First-principles data

With r²SCAN, we obtain for MnCoGe (Pnma) a R at 589 nm of 56.00 %, a refractive index at a wavelength of 589 nm of 3.441, a refractive index at a wavelength of 193 nm of 1.832 and an extinction coefficient at 193 nm of 1.912.
With LAK, we obtain for NiPtSi (P4/nmm, no. 129) a R at 589 nm of 50.31 %, a refractive index at a wavelength of 589 nm of 3.342, an extinction coefficient at 589 nm of 2.837, a refractive index at a wavelength of 193 nm of 1.838 and an extinction coefficient at 193 nm of 1.951.
Calculations on linzhiite (iron disilicide) with SCAN yield a R at 589 nm of 45.77 %, a refractive index at a wavelength of 589 nm of 4.162, an extinction coefficient at 589 nm of 2.013, a refractive index at a wavelength of 193 nm of 2.437 and an extinction coefficient at 193 nm of 3.185. In the lab, FeSi2 (phase not stated) shows a refractive index of 5.5 (at 1000 nm, 298 K, approximate).
Calculations on HfWSi (Pnma, no. 62) with r2SCAN+rVV10 yield a R at 589 nm of 50.79 %, a refractive index at a wavelength of 589 nm of 3.659, an extinction coefficient at 589 nm of 2.834, a refractive index at a wavelength of 193 nm of 2.035 and an extinction coefficient at 193 nm of 2.023.
With r²SCAN, we obtain for ordered ZrNbAl0.5Ga0.5 (P4/nmm, no. 129) ((2,2) superlattice) a R at 589 nm of 47.98 %, a refractive index at a wavelength of 589 nm of 2.983, an extinction coefficient at 589 nm of 2.660, a refractive index at a wavelength of 193 nm of 1.817 and an extinction coefficient at 193 nm of 1.847.
With G0W0+BSE, we obtain for cubic perovskite lanthanum aluminate a R at 589 nm of 13.85 % and a refractive index at a wavelength of 589 nm of 2.186. Measurements on LaAlO3 (R-3c) find a refractive index of 2 (at 1240 nm, spectroscopic ellipsometry).
With SCAN, we obtain for NiZn3 (I4/mmm) a R at 589 nm of 52.63 %, a refractive index at a wavelength of 589 nm of 3.337, an extinction coefficient at 589 nm of 3.061, a refractive index at a wavelength of 193 nm of 0.732 and an extinction coefficient at 193 nm of 2.066.
Calculations on Ni2Pd2Si (Cmmm, no. 65) ((1,1) superlattice) with LDA yield a R at 589 nm of 56.80 %, a refractive index at a wavelength of 589 nm of 2.531, an extinction coefficient at 589 nm of 3.311, a refractive index at a wavelength of 193 nm of 1.258 and an extinction coefficient at 193 nm of 1.697.
Calculations on YbPdPtPb (P4/mmm, no. 123) ((3,3) superlattice) with PBEsol yield a R at 589 nm of 66.92 %, a refractive index at a wavelength of 589 nm of 1.931, an extinction coefficient at 589 nm of 3.841, a refractive index at a wavelength of 193 nm of 1.270 and an extinction coefficient at 193 nm of 1.795.
Calculations on ZrTa2N (P4/nmm) with r²SCAN yield a R at 589 nm of 53.54 %, a refractive index at a wavelength of 589 nm of 2.369, a refractive index at a wavelength of 193 nm of 2.080 and an extinction coefficient at 193 nm of 2.511.
With r²SCAN, we obtain for Al4N2PAs (Amm2, no. 38) a R at 589 nm of 20.69 %, a refractive index at a wavelength of 589 nm of 2.648, an extinction coefficient at 589 nm of 0.218, a refractive index at a wavelength of 193 nm of 2.719 and an extinction coefficient at 193 nm of 2.225.
Calculations on MnNiS2 (P-4m2, no. 115) with optPBE-vdW yield a R at 589 nm of 43.18 %, a refractive index at a wavelength of 589 nm of 2.873, an extinction coefficient at 589 nm of 2.286, a refractive index at a wavelength of 193 nm of 1.458 and an extinction coefficient at 193 nm of 1.415.
Calculations on tetragonal PbTiO3 (P4mm) with HSE06+BSE yield a R at 589 nm of 19.34 % and a refractive index at a wavelength of 589 nm of 2.570. In the lab, it shows a refractive index of 2.668 (ceramic, at 633 nm).
With r²SCAN, we obtain for AlGaSnBi2 (P4/mmm, no. 123) ((2,2) superlattice) (remark: doubtful: it relaxed to a cell whose proportions differ from the given one's by over 8%) a R at 589 nm of 71.18 %, a refractive index at a wavelength of 589 nm of 2.618, an extinction coefficient at 589 nm of 4.821, a refractive index at a wavelength of 193 nm of 0.421 and an extinction coefficient at 193 nm of 2.070.
Calculations on Ta2Co (I4/mcm, no. 140) with SCAN+rVV10 yield a R at 589 nm of 60.06 %, a refractive index at a wavelength of 589 nm of 3.580, an extinction coefficient at 589 nm of 3.857, a refractive index at a wavelength of 193 nm of 1.769 and an extinction coefficient at 193 nm of 2.625.
With r²SCAN, we obtain for Ag5Pd5Sn2 (Pmma, no. 51) ((2,2) superlattice) a R at 589 nm of 62.92 %, a refractive index at a wavelength of 589 nm of 1.889, an extinction coefficient at 589 nm of 3.468, a refractive index at a wavelength of 193 nm of 1.223 and an extinction coefficient at 193 nm of 1.579.
Calculations on ordered Sr2Ag2As0.5P0.5Bi (P3m1, no. 156) ((1,1) superlattice) with PBEsol yield a R at 589 nm of 55.00 %, a refractive index at a wavelength of 589 nm of 5.004, an extinction coefficient at 589 nm of 2.905, a refractive index at a wavelength of 193 nm of 1.270 and an extinction coefficient at 193 nm of 1.869.
Calculations on trigonal BaSi2 (P-3m1) with MS2 yield a R at 589 nm of 40.23 %, a refractive index at a wavelength of 589 nm of 3.225, an extinction coefficient at 589 nm of 1.932, a refractive index at a wavelength of 193 nm of 1.108 and an extinction coefficient at 193 nm of 2.259.
With AM05, we obtain for Zr4MnFeZn2 (P4/mmm) (1 + 1 superlattice) a R at 589 nm of 56.39 %, a refractive index at a wavelength of 589 nm of 3.511, an extinction coefficient at 589 nm of 3.443, a refractive index at a wavelength of 193 nm of 1.138 and an extinction coefficient at 193 nm of 2.268.
Calculations on Sr2Ag2PBi (P3m1, no. 156) with WC yield a R at 589 nm of 54.53 %, a refractive index at a wavelength of 589 nm of 4.921, an extinction coefficient at 589 nm of 2.869, a refractive index at a wavelength of 193 nm of 1.303 and an extinction coefficient at 193 nm of 1.876.
Calculations on CrMoAs4 (P-3m1, no. 164) ((2,2) superlattice) with TASK yield a R at 589 nm of 45.44 %, a refractive index at a wavelength of 589 nm of 4.493, an extinction coefficient at 589 nm of 1.664, a refractive index at a wavelength of 193 nm of 1.397 and an extinction coefficient at 193 nm of 2.684.
Calculations on Li2Se2AsPS2 (Pm, no. 6) ((3,3) superlattice) with LDA (remark: doubtful) yield a R at 589 nm of 46.71 %, a refractive index at a wavelength of 589 nm of 2.930 and an extinction coefficient at 589 nm of 2.559.
With PBEsol, we obtain for BaSiGe (P2/m, no. 10) ((1,1) superlattice) a R at 589 nm of 47.12 %, an extinction coefficient at 589 nm of 2.483, a refractive index at a wavelength of 193 nm of 0.722 and an extinction coefficient at 193 nm of 2.122.
Calculations on TaAuCoCd (I-4m2, no. 119) with r²SCAN yield a R at 589 nm of 51.11 %, a refractive index at a wavelength of 589 nm of 3.502, an extinction coefficient at 589 nm of 2.895, a refractive index at a wavelength of 193 nm of 1.847 and an extinction coefficient at 193 nm of 1.958.